Calculated properties

- Na$_2$ThP$_2$ (No. 164): SevenNet-0 (machine-learned potential) lowest optical phonon at the zone centre (negative if imaginary) 110.0 cm⁻¹
- Zr$_6$RhSn (No. 200), neutral Zr-on-Sn antisite defect, 32-site supercell: GGA-PBEsol density of states within about 0.4 eV of the Fermi level 1.159 states/eV per atom
- tetragonal InTe (I4/mcm): DFT-LDA volume 29.3 Å³ per atom [measured: InTe (Fm-3m): volume 29.22 Å³/atom (diffraction)]
- GaAl3As2Sb2 (P3m1), (11-20) surface, 8.3 Å film: r2SCAN meta-GGA surface energy 0.54 J/m²
- SrIr$_2$SnSb (No. 129), As-on-Sn substitution, As doping level: 12.5%: HSE06 hybrid DFT density of states within about 0.4 eV of the Fermi level 0.421 states/eV per atom
- WMoSiGe$_3$ (No. 8), (010) surface plane, thickness t = 9.8 Å: r2SCAN meta-GGA surface energy 2.25 J/m²
- Hf3Nb2C3N2 (I4/mmm), (110) surface, 9.0 Å film: r²SCAN+SOC work function 2.96 eV
- Co$_2$AlSi$_2$ (No. 164), (10$\bar{1}$0) surface plane, thickness t = 6.7 Å: DFT-LDA calculated band gap 0.00 eV
- Ag8As (I4/mmm), (100) surface, 8.7 Å film: r2SCAN meta-GGA density of states within about 0.2 eV of the Fermi level 0.337 states/eV per atom
- Ag$_4$GaSn (No. 12): DFT-LDA density of states within about 0.4 eV of the Fermi level 0.292 states/eV per atom
- Pt$_2$CuS$_4$ (No. 10), Pd-on-Cu substitution, 1-in-4 replacement: HSE06 hybrid DFT substitution energy 0.88 eV
- RuCoPbO$_6$ (No. 149), neutral interstitial He, 27-atom host supercell, chemical potentials taken from the elemental phases: r2SCAN meta-GGA defect formation energy 0.90 eV